{"formula": "RuLa2NaO6", "sg": "C2/m", "xc": "HSEsol", "remark": "not the ground state", "volume [Å³/atom]": 12.8, "measured": "RuLa2NaO6 (P21/c): volume = 13.24 Å³/atom (diffraction)"}
{"formula": "AuV5", "sg": "Cmmm", "xc": "GGA-PBEsol", "volume [Å³/atom]": 13.5}
{"formula": "Sn2CdPbSe4", "sg": "C2/m", "case": "-1.5% (010) biaxial strain", "xc": "HSE", "volume [Å³/atom]": 26.5}
{"formula": "Al2Y6O", "sg": "Fm-3m", "xc": "GGA-PBEsol", "volume [Å³/atom]": 23.5}